PBE+U gives monoclinic Na6Ni5Ag2O10 (Cm) a heat of formation of -1.13 eV atom⁻¹.
PBE+D3(BJ) gives orthorhombic ordered W0.75Mo0.25S2 (Imm2) (+2.25% [100]/[010] shear strain) a theoretical VBM–CBM gap of 0.85 eV. As measured, W0.75Mo0.25S2 (alloy, P63/mmc) has an optical gap of 1.9 eV (1 layer, reflectance contrast at room temperature).
GGA-PBEsol gives monoclinic ordered Sc0.25Al0.75N (Cm) (in the GaAl3N4 lattice) (remark: doubtful) a CBM effective mass of 1.10 mₑ.
SCAN predicts that trigonal YbReMnSb2 (P3m1) (ε_[0001] = +0.75%, uniaxial) (remark: doubtful; 4f moments left out) has a total magnetic moment per atom of 0.54 μ_B/atom.
LDA gives hexagonal VMoN2 (P-6m2) a near-Fermi-level density of states (DOS, window half-width ≈ 0.2 eV) of 0.515 states/eV per atom.
PBE+U gives tetragonal YFeF6 (P4_2/m) a total magnetic moment per atom of 0.62 μ_B/atom.
GGA-PBE predicts that tetragonal Al3PAs2 (I-4m2) (ε_[001] = +3.6%, uniaxial) has a static dielectric constant κ of 11.4.
HSE gives O1-NiO2 (P-3m1) ((0001) plane strained biaxially by +1.5%) a theoretical VBM–CBM gap of 2.18 eV.
GGA-PBE gives orthorhombic In3GaTe2Se2 (F222) a mean atomic volume of 30.1 Å³/atom.
LDA predicts that rhombohedral ordered AlP0.5As0.5 (R3m) has an elastic Debye temperature θ_D of 448.0 K.
GGA-PBEsol gives tetragonal MoOS (P4/nmm) a lowest zone-centre optic mode frequency (negative when imaginary) of 103.3 cm⁻¹.
CHGNet 0.3.0 (machine-learned potential) gives WGeO4 (Pmn21) (remark: doubtful: it relaxed to a cell whose proportions differ from the given one's by over 8%) a lowest zone-centre optic mode frequency (negative when imaginary) of 73.37 cm⁻¹.
GGA-PBEsol gives PtNi3Si4 (Pm) (+1% biaxial strain in the (001) plane, other dimensions held) a near-Fermi-level density of states (DOS, window half-width ≈ 0.2 eV) of 0.289 states/eV per atom, a strain energy per atom of 3.298 meV per atom and an average in-plane stress (tensile positive) of 4.165 GPa.
GGA-PBEsol gives tetragonal ordered Hg0.5Zn0.5Al3 (P4/mmm) ((110) plane strained biaxially by +1.2%) a mean atomic volume of 17.0 Å³/atom.
GFN1-xTB (tight binding) gives monoclinic Mo2S3 (P2_1/m) (remark: doubtful: it relaxed to a cell whose proportions differ from the given one's by over 8%) a near-Fermi-level density of states (DOS, window half-width ≈ 0.2 eV) of 0.213 states/eV per atom.
SevenNet-0 (machine-learned potential) gives rhombohedral Zr3Sn3N8 (R-3m) a mean atomic volume of 13.6 Å³/atom.